{"formula": "rhombohedral TiNbCN (11-20)", "sg": "R3m", "case": "9.3 Å slab", "xc": "MACE-MPA-0 (machine-learned potential)", "surface formation energy [J/m²]": 2.47}
{"formula": "B11 TiCu (100)", "case": "6.3 Å slab", "xc": "DFT-PBEsol", "remark": "doubtful: it includes the strain energy of another functional's geometry", "surface formation energy [J/m²]": 2.29}
{"formula": "monoclinic lutetium tantalate (010)", "sg": "Pc", "case": "15.1 Å slab", "xc": "DFT-HSE06", "ionisation energy [eV]": 8.43}
{"formula": "Ga3Al2Sb5", "sg": "Imm2", "experimental value": "Al0.4Ga0.6Sb (alloy, F-43m): band gap = 1.16 eV (300 K, cast ingot, p-type 8.6e17 to 2.8e18 cm-3, optical)", "xc": "HSE06@PBE", "calculated E_g [eV]": 1.07}
{"formula": "monoclinic In2GeSiO7", "sg": "Cm", "case": "N_{O} center (site 3 of 5), on 1 of 21 sublattice sites", "xc": "DFT-PBEsol", "total spin moment m_s of the cell [Bohr magnetons]": 1, "largest single-site spin moment (m_max) [Bohr magnetons]": 0.523}
{"formula": "rhombohedral Ru3Cu3Al2", "sg": "R-3m", "case": "neutral Ru_{Cu} center (next to 2 Cu and 6 Ru), periodic cell with 32 atoms", "xc": "AM05", "density of states N(E) averaged over approximately E_F ± 0.4 eV [states/eV per atom]": 0.708}
{"formula": "B2 MnZn", "sg": "Pm-3m", "case": "Cu substituting for Zn, 1 in 16", "xc": "DFT-PBE", "cell length a [Å]": 3.015, "average distance from the impurity site to the 8 nearest atoms [Å]": 2.591, "ΔV_atom/V_atom [%]": -0.533}
{"formula": "rutile manganese(II) fluoride (001)", "case": "5.0 Å slab", "xc": "PBEsol+U", "remark": "not the ground state", "conduction band minimum below the vacuum level [eV]": 2.29}
{"formula": "triclinic Pt4S4Se3Te", "sg": "P1", "case": "neutral Se_{Pt} center (next to 4 S and 2 Se), periodic cell with 24 atoms", "xc": "rev-vdW-DF2", "mean radial displacement of the defect's first coordination shell (positive outward) [Å]": 0.144, "maximum host-atom displacement [Å]": 0.162}
{"formula": "trigonal TaNb2C3 (10-10)", "sg": "P-3m1", "case": "8.2 Å slab", "xc": "DFT-PBEsol", "surface formation energy [J/m²]": 3.49}
{"formula": "trigonal InAlPAs", "sg": "P3m1", "xc": "DFT-PBEsol", "C44 [GPa]": 27.48, "Hill-averaged Poisson ratio": 0.290, "longitudinal wave speed c_L in a polycrystal [km/s]": 5.150, "v_t (polycrystal) [km/s]": 2.803, "Debye temperature derived from elastic moduli [K]": 322.7}
{"formula": "trigonal Ga2AlP3", "sg": "P3m1", "case": "Zn_{Ga} center (site 1 of 2), on 1 of 8 sublattice sites", "xc": "DFT-PBE", "remark": "doubtful: it includes the strain energy of another functional's geometry", "substitution energy [eV]": 0.96}
{"formula": "B2 MgAu (110)", "sg": "Pm-3m", "case": "4.6 Å slab", "xc": "EAM (force field)", "surface formation energy [J/m²]": 0.41}
{"formula": "tetragonal CoRuGeSi (110)", "sg": "P4mm", "case": "8.8 Å slab", "xc": "DFT-PBEsol", "average nearest-neighbor distance [Å]": 2.334, "z_max − z_min of the slab's atomic positions [Å]": 7.017, "minimum interatomic distance [Å]": 2.233}
{"formula": "half-Heusler HfNiSi (110)", "case": "4.0 Å slab", "xc": "rev-vdW-DF2", "conduction band minimum below the vacuum level [eV]": 3.93}
{"formula": "trigonal SnSSe", "sg": "P3m1", "case": "2D slab, number of layers: 2", "experimental value": "SnSSe (alloy, P-3m1): band gap = 1.59 eV (nanostructure, diffuse reflectance)", "xc": "r²SCAN+rVV10", "calculated E_g [eV]": 1.16}